{"compound": "AuSn₂", "space_group": "Fm-3m, cubic", "method": "PBE+D3", "volume [Å³/atom]": 25, "observed": "AuSn2 (Pbca): volume 23.88 Å³/atom (diffraction)"}
{"compound": "beta-GaAlO₃", "system": "ε_biax = -3% in the (001) plane", "method": "DFT-PBEsol", "hole mass (harmonic mean over directions) [m_e]": 2.286, "energy relative to the unstrained cell [meV/atom]": 20.71, "mean in-plane stress, positive in tension [GPa]": -10.13}
{"compound": "SnHfO₄", "space_group": "P-42₁m, tetragonal", "method": "DFT-PBEsol", "volume [Å³/atom]": 12}
{"compound": "HfSSe", "system": "sheet", "method": "DFT-PBEsol", "hole mass (harmonic mean over directions) [m_e]": 0.192}